DFT results

| Crystal | Symmetry | Case | observed | Method | Remark | Result |
|---|---|---|---|---|---|---|
| luzonite Cu3AsS4 | - | - | Cu3AsS4 (Pmn21): thermal conductivity 3.02 W/(m K) (300 K); Cu3AsS4 (phase not stated): thermal conductivity 3.01 W/(m K) (298 K), thermal conductivity 3.02 W/(m K) (300 K) | GGA-PBEsol | - | lowest optical phonon at the zone centre (negative if imaginary) 77.30 cm⁻¹; mean lattice thermal conductivity at 300 K 6.594 W/(m K); lattice thermal conductivity across the c axis at 300 K 6.875 W/(m K); lattice thermal conductivity along the c axis at 300 K 6.031 W/(m K); mean lattice thermal conductivity at 300 K with a single isotope of each element 6.655 W/(m K) |
| orthorhombic ordered CsCl0.2I0.8 | Immm, No. 71 | - | - | r²SCAN | - | mean electron mass 0.37 m_e |
| tetragonal Cu2TiSi | P4/mmm, No. 123 | - | - | vdW-DF-cx | - | density of states within about 0.2 eV of the Fermi level 0.602 states/eV per atom; mean Fermi velocity 3.673 10⁵ m/s |
| cubic NiIrBa2O6 | Fm-3m, No. 225 | biaxial ε∥ = +1%, (001) plane | - | HSE | - | density 7.875 g/cm³; mean distance to the nearest neighbour 2.123 Å |
| Cd3Cu2ZnO6 | C2 | - | - | BLYP | - | theoretical band gap 0.00 eV |
| double perovskite WCa3O6 | - | - | - | r²SCAN | - | shortest distance from Ca to its first shell of neighbours 2.268 Å; longest distance from Ca to its first shell of neighbours 2.754 Å |
| rhombohedral Ba3Sb2O8 | R-3m, No. 166 | biaxial ε∥ = -1.2%, (0001) plane | - | r²SCAN | - | lowest optical phonon at the zone centre (negative if imaginary) -48.91 cm⁻¹ |
| monoclinic MnHg2CdS4 | Cm, No. 8 | - | - | HSE | not the ground state | volume 24.9 Å³/atom |
| orthorhombic ZnHgCd2S4 | Amm2, No. 38 | - | - | GGA-PBEsol | - | lowest optical phonon at the zone centre (negative if imaginary) 26.01 cm⁻¹ |
| orthorhombic RuIrMn2Y2Ge4 | C222, No. 21 | - | - | HSE | - | energy of formation -0.71 eV/atom |
| orthorhombic S | C2221, No. 20 | - | S (Fddd): volume 25.78 Å³/atom (diffraction) | r2SCAN+D3(BJ) | - | volume 24.7 Å³/atom |
| MgTe | F-43m | +1.6% biaxial strain in the (001) plane | unstrained MgTe (P63mc): volume 32.42 Å³/atom (diffraction) | DFT-LDA | - | volume 32.5 Å³/atom |
| orthorhombic SrO3 | Aea2, No. 41 | applied [100]–[010] shear of +3% | - | HSE | - | theoretical band gap 4.42 eV |
| Hf2CrIn | P4/mmm | +2.4% uniaxial strain along [100] | - | HSE | doubtful: differences from other cells or methods may come from unequal k-meshes, smearings or other settings | lowest optical phonon at the zone centre (negative if imaginary) 77.28 cm⁻¹ |
| La3AlO | P4/mmm | - | - | GGA-PBEsol | - | bulk modulus 64 GPa |
| trigonal In4NAs3 | P3m1, No. 156 | - | - | r²SCAN | without LO-TO splitting | top optical phonon 501 cm-1 |